Calculated properties

## ordered ZnSnAs1.5P0.5 (C2)
r2SCAN+rVV10 results
G-modulus: 38 GPa
Young's modulus E: 95 GPa

## Gd3InO6 (R-3)
Boltzmann equation in r2SCAN results
remark: without scattering by spins
anisotropy factor κ_lat(max)/κ_lat(min) at T = 300 K from the BTE with the r2SCAN meta-GGA: 1.15
lattice thermal conductivity along the least conductive direction at 300 K (BTE, r2SCAN): 9.70 W/(m·K)
average lattice thermal conductivity at 300 K (r2SCAN): 10.7 W/(m·K)

## Ba5Ta4O15 (P-3m1), (0001) face
r2SCAN+rVV10 results
surface energy γ: 0.88 J m-2

## BaO2 (Pa-3)
DFT-r2SCAN results
volume per atom: 19.0 Å³ per atom
expt.: BaO2 (I4/mmm): volume = 16.52 Å³/atom (diffraction)